Formula; Symmetry; experiment; Method; E_form [eV atom⁻¹]
Sc₂Cu; I4/mcm, No. 140; -; DFT-r2SCAN; -0.1
NaTaKr₂F₆; Fm-3m, No. 225; -; r2SCAN+rVV10; -2.8
Li₆HgBi; P4/mmm, No. 123; -; r2SCAN+rVV10; -0.4
Pb₂UO₅; C2/c, No. 15; -; DFT-r2SCAN; -2.3
InPb3; R-3m; -; DFT-r2SCAN; 0.0
TiS2; R-3m; TiS2 (P-3m1): formation enthalpy -407 kJ/mol, or -1.406 eV/atom (powder, thermochemical tables of Kubaschewski et al.); r2SCAN+rVV10; -1.5
LaScSe₃; Cmcm, No. 63; -; rev-vdW-DF2; -1.9
Bi₄OI; P-3m1, No. 164; -; r2SCAN+rVV10; -0.4
CsNb₉S₁₈; P-6m2, No. 187; -; DFT-PBEsol; -1.2
rhodium tribromide (RhBr₃); C2/m, No. 12; formation enthalpy -209.3 kJ/mol, or -0.5423 eV/atom (298 K); r2SCAN+rVV10; -0.6
Cs₂BeTiO₄; Pnma, No. 62; -; DFT-r2SCAN; -2.7
MoH; P6₃/mmc, No. 194; -; DFT-r2SCAN; 0.0
K2C6Te; P-3m1; -; r2SCAN+rVV10; -0.3
Rh₃PbB₂; P6/mmm, No. 191; -; r2SCAN+rVV10; -0.2
lithium fluoride (LiF); P4₂/mnm, No. 136; LiF (Fm-3m): formation enthalpy -144.7 kcal/mol (298 K); DFT-r2SCAN; -3.1
Os2TiSi; Fm-3m; -; DFT-PBE; -0.6
RbLa₃Te₄; R-3m, No. 166; -; DFT-r2SCAN; -1.8
magnesium peroxide (MgO₂); P6₃/mmc, No. 194; MgO2 (Pa-3): formation enthalpy -148.9 kcal/mol, or -2.152 eV/atom (298 K); DFT-HSE06; -1.6
scandium monosulfide (ScS); P6₃/mmc, No. 194; ScS (NaCl type, Fm-3m): formation enthalpy -413 kJ/mol (298 K); r2SCAN+rVV10; -2.1
SbPSe3; Cc; -; r2SCAN+rVV10; -0.1
KCuZnHfSe₄; Ama2, No. 40; -; r2SCAN+rVV10; -1.0
rhombohedral potassium hexafluoroarsenate; -; -; DFT-r2SCAN; -2.6
sodium trifluoroberyllate (NaBeF₃); P2₁2₁2₁, No. 19; -; r2SCAN+rVV10; -3.3
PdBe₃; Pm-3n, No. 223; -; DFT-r2SCAN; -0.2
PdGeS₃; Pmma, No. 51; -; DFT-HSE06; -0.5
Li₂ZnSiTe₄; I-42m, No. 121; -; r2SCAN+rVV10; -0.6
LiBaP; P63/mmc; -; DFT-HSE06; -1.1
NaIn₃Bi; P4mm, No. 99; -; r2SCAN+rVV10; -0.1
MgPt3; Pm-3m; formation enthalpy -0.4612 eV/atom (powder, 298 K, solution calorimetry in tin); DFT-PBE; -0.6
K₄Ba₂Sb₂O; I4/mmm, No. 139; -; DFT-r2SCAN; -1.2
WOSCl; C2, No. 5; -; DFT-r2SCAN; -1.4
CaAc₂HfS₆; P2₁/c, No. 14; -; DFT-r2SCAN; -2.3